DFT results

trigonal MgCdZn$_{2}$O$_{4}$ in P3m1, -1.5% biaxial (0001) strain at constant perpendicular cell length by HSE06@PBE -> theoretical band gap 1.84 eV
monoclinic MgCoO$_{2}$ in Cm by DFT-HSE06 (remark: not the ground state) -> theoretical band gap 2.71 eV
gamma-lithium arsenate by DFT-PBE (remark: doubtful) -> hole mass (harmonic mean over directions) 3.863 m_e
monoclinic Sn$_{2}$SiC in Cm by LAK -> density of states within about 0.2 eV of the Fermi level 0.283 states/eV per atom
TiCoCu2 in Pmmm, -0.75% uniaxial strain along [100] by WC -> net moment 0.10 μB/atom
rutile hafnium oxide in P4$_{2}$/mnm, [100] axis strained uniaxially by +3.6% by HSEsol -> theoretical band gap 5.48 eV; vs lab value: unstrained HfO2 (phase not stated): band gap 5.5 eV (approximate)
tetragonal Nb$_{3}$V$_{2}$N$_{5}$ in I4/mmm by DFT-PBEsol -> density of states within about 0.2 eV of the Fermi level 0.675 states/eV per atom, spin polarisation near the Fermi level 17.56 %, largest spin moment on one atom 0.693 μB
LN-type zinc metastannate by PBE0@PBE -> theoretical band gap 3.78 eV; vs lab value: band gap 3.4 eV
wurtzite zinc telluride in P6$_{3}$mc by DFT-PBE -> volume 29.5 Å³/atom; vs lab value: volume 27.59 Å³/atom (diffraction)
monoclinic Al$_{2}$SiO$_{5}$ in C2/c by PET-OMat-S (machine-learned potential) -> volume 8.7 Å³/atom; vs lab value: Al2SiO5 (P-1): volume 9.17 Å³/atom (diffraction)
cubic RuAg$_{2}$ in Fm-3m by LAK -> density of states at the Fermi level 0.506 states/eV per atom, spin polarisation near the Fermi level -27.52 %, largest spin moment on one atom 2.007 μB
tetragonal CuBeP in P4/nmm by DFT-PBE -> density of states within about 0.2 eV of the Fermi level 0.160 states/eV per atom
trigonal HgMgSe$_{2}$ in P3m1, ordered P3m1 structure with 38% unlike-atom pairs by DFT-PBEsol -> energy of formation -0.70 eV/atom
cubic InBSeF$_{4}$ in F-43m by PET-MAD-S 1.6 (machine-learned potential) -> energy of formation -2.12 eV/atom
hexagonal NbMoNi$_{6}$ in P-6m2, at a pressure of 2.5 GPa by PBEsol+SOC -> density of states within about 0.2 eV of the Fermi level 0.684 states/eV per atom
orthorhombic TaMn$_{3}$Zn$_{4}$ in Cmmm by DFT-PBEsol -> net moment 0.97 μB/atom
monoclinic Hf$_{3}$ZrSe$_{8}$ in C2/m, (100) plane strained biaxially by +2% by PBE+D3(BJ) -> volume 25.0 Å³/atom
cubic nickel monosilicide in Fm-3m by DFT (LDA) -> volume 12.6 Å³/atom; vs lab value: NiSi (Pnma): volume 12.10 Å³/atom (diffraction)
monoclinic Ta$_{2}$NbVO$_{10}$ in Pm by SCAN (remark: doubtful: it includes the strain energy of another functional's geometry) -> energy of formation -2.89 eV/atom
TiO2(B) in C2/m, +2.4% biaxial strain in the (001) plane by PBE0 -> theoretical smallest direct gap 5.192 eV; vs lab value: unstrained TiO2 (anatase, I41/amd): smallest direct gap 3.5 eV
La3ScO6 in R3 by PBE0 -> theoretical band gap 5.80 eV
rhombohedral GaAlN$_{2}$ in R-3m, at a pressure of 3 GPa by DFT-PBEsol -> volume 8.7 Å³/atom
orthorhombic WMoRu$_{5}$Ir in Amm2, under +3.6% shear between [100] and [001] by DFT (LDA) -> density of states within about 0.2 eV of the Fermi level 0.871 states/eV per atom, energy relative to the unstrained cell 11.38 meV/atom, shear stress 7.242 GPa
rhombohedral Ag$_{3}$CuCl$_{2}$Br$_{2}$ in R-3m, at a pressure of 1 GPa by DFT-PBE -> lattice constant a 3.902 Å, lattice constant c 39.20 Å, density 5.953 g/cm³, mean distance to the nearest neighbour 2.754 Å, shortest distance from Ag to its first shell of neighbours 2.807 Å, longest distance from Ag to its first shell of neighbours 2.876 Å